AlTiC2 (#166)
functional: PBEsol
remark: without LO-TO splitting
maximum zone-center phonon frequency (no LO-TO splitting): 686 cm⁻¹

Hg2SeTe (R3m)
functional: PBEsol
remark: without LO-TO splitting
maximum zone-center phonon frequency (no LO-TO splitting): 160 cm⁻¹

LiMgPdSb (#216)
functional: PBEsol
remark: without LO-TO splitting
maximum zone-center phonon frequency (no LO-TO splitting): 328 cm⁻¹

calcite-type ScBO3 (R-3c)
functional: PBEsol
remark: without LO-TO splitting
maximum zone-center phonon frequency (no LO-TO splitting): 1216 cm⁻¹

fluorite-type SrCl2 (Fm-3m), at 1.5 GPa
functional: PET-OMAD-S (machine-learned potential)
remark: without LO-TO splitting
maximum zone-center phonon frequency (no LO-TO splitting): 190 cm⁻¹

InAlPAs (P3m1), +2.4% biaxial strain in the (0001) plane
functional: PBEsol
remark: without LO-TO splitting
maximum zone-center phonon frequency (no LO-TO splitting): 400 cm⁻¹

B2AsSb (#115), -0.75% biaxial strain in the (001) plane
functional: PBEsol
remark: without LO-TO splitting
maximum zone-center phonon frequency (no LO-TO splitting): 682 cm⁻¹

B2 IrAl, at 5 GPa
functional: PBE
remark: without LO-TO splitting
maximum zone-center phonon frequency (no LO-TO splitting): 292 cm⁻¹

LaGe2 (#191)
functional: PBEsol
remark: without LO-TO splitting
maximum zone-center phonon frequency (no LO-TO splitting): 198 cm⁻¹

HfAu2Sn (Fm-3m)
functional: LDA
remark: without LO-TO splitting
maximum zone-center phonon frequency (no LO-TO splitting): 114 cm⁻¹

Hf2CO (P-3m1)
functional: PBEsol
remark: without LO-TO splitting
maximum zone-center phonon frequency (no LO-TO splitting): 642 cm⁻¹

zinc-blende AlAs (F-43m), +3% uniaxial strain along [001]
functional: LAK
remark: without LO-TO splitting
maximum zone-center phonon frequency (no LO-TO splitting): 359 cm⁻¹
measured: unstrained AlAs (zinc blende, F-43m): highest zone-centre phonon = 363 cm⁻¹ (Raman)

calcite-type MgCO3
functional: PET-OMAD-S (machine-learned potential)
remark: without LO-TO splitting
maximum zone-center phonon frequency (no LO-TO splitting): 1434 cm⁻¹
measured: highest zone-centre phonon = 1446 cm⁻¹ (single crystal, Raman)

hexagonal close-packed K
functional: PBEsol
remark: without LO-TO splitting
maximum zone-center phonon frequency (no LO-TO splitting): 78 cm⁻¹

Pb2SnSSe2 (I4mm)
functional: PBEsol
remark: without LO-TO splitting
maximum zone-center phonon frequency (no LO-TO splitting): 156 cm⁻¹

1T-SnS2, at 6 GPa
functional: PET-OMat-S+D3(BJ) (machine-learned potential)
remark: without LO-TO splitting
maximum zone-center phonon frequency (no LO-TO splitting): 341 cm⁻¹
measured: SnS2 (P-3m1) at ambient pressure: highest zone-centre phonon = 339 cm⁻¹ (single crystal, room-temperature far-infrared reflectivity)

SnSiO4 (#82)
functional: PBEsol
remark: without LO-TO splitting
maximum zone-center phonon frequency (no LO-TO splitting): 938 cm⁻¹

AgCuSn2 (P-3m1)
functional: r²SCAN
remark: without LO-TO splitting
maximum zone-center phonon frequency (no LO-TO splitting): 189 cm⁻¹

InAl2P2As (#119)
functional: PET-OMat-S+D3(BJ) (machine-learned potential)
remark: without LO-TO splitting
maximum zone-center phonon frequency (no LO-TO splitting): 425 cm⁻¹

rock salt SnAs (#225), at 1.5 GPa
functional: optB88-vdW
remark: without LO-TO splitting
maximum zone-center phonon frequency (no LO-TO splitting): 62 cm⁻¹

D022 TiAl3 (I4/mmm), +0.8% uniaxial strain along [001]
functional: PET-MAD-S 1.6 (machine-learned potential)
remark: without LO-TO splitting
maximum zone-center phonon frequency (no LO-TO splitting): 346 cm⁻¹

fluorite-type PtAl2 (Fm-3m), at 4.5 GPa
functional: r²SCAN
remark: without LO-TO splitting
maximum zone-center phonon frequency (no LO-TO splitting): 314 cm⁻¹

Nb2WCN2 (#156)
functional: PET-MAD-S 1.6 (machine-learned potential)
remark: without LO-TO splitting
maximum zone-center phonon frequency (no LO-TO splitting): 687 cm⁻¹

β-Sn (#141)
functional: GFN1-xTB (tight binding)
remark: without LO-TO splitting
maximum zone-center phonon frequency (no LO-TO splitting): 207 cm⁻¹
measured: highest zone-centre phonon = 125.1 cm⁻¹ (beta-Sn, body-centred tetragonal, 300 K, Raman scattering)

2H-SiC, at 6 GPa
functional: PET-OMAD-S (machine-learned potential)
remark: without LO-TO splitting
maximum zone-center phonon frequency (no LO-TO splitting): 866 cm⁻¹
measured: SiC (3-layer polytype, F-43m) at ambient pressure: highest zone-centre phonon = 795 cm⁻¹ (Raman)

Ta2Mo3 (R-3m)
functional: PET-OMat-S (machine-learned potential)
remark: without LO-TO splitting
maximum zone-center phonon frequency (no LO-TO splitting): 237 cm⁻¹

wurtzite CdS (#186), at 3 GPa
functional: PBEsol
remark: without LO-TO splitting
maximum zone-center phonon frequency (no LO-TO splitting): 316 cm⁻¹
measured: CdS (F-43m): highest zone-centre phonon = 246 cm⁻¹ (film, 4.1 nm, 100 K, in situ resonant Raman)

GaAl2SbAs2 (#119)
functional: PBE
remark: without LO-TO splitting
maximum zone-center phonon frequency (no LO-TO splitting): 359 cm⁻¹

AlB2-type YB2 (#191), -0.75% biaxial strain in the (10-10) plane
functional: PBEsol
remark: without LO-TO splitting
maximum zone-center phonon frequency (no LO-TO splitting): 649 cm⁻¹

L12 Pt3Pb
functional: PBEsol
remark: without LO-TO splitting
maximum zone-center phonon frequency (no LO-TO splitting): 159 cm⁻¹

HfNbC2 (#123)
functional: PBEsol
remark: without LO-TO splitting
maximum zone-center phonon frequency (no LO-TO splitting): 629 cm⁻¹

TiWC (#156)
functional: PET-OMat-S (machine-learned potential)
remark: without LO-TO splitting
maximum zone-center phonon frequency (no LO-TO splitting): 672 cm⁻¹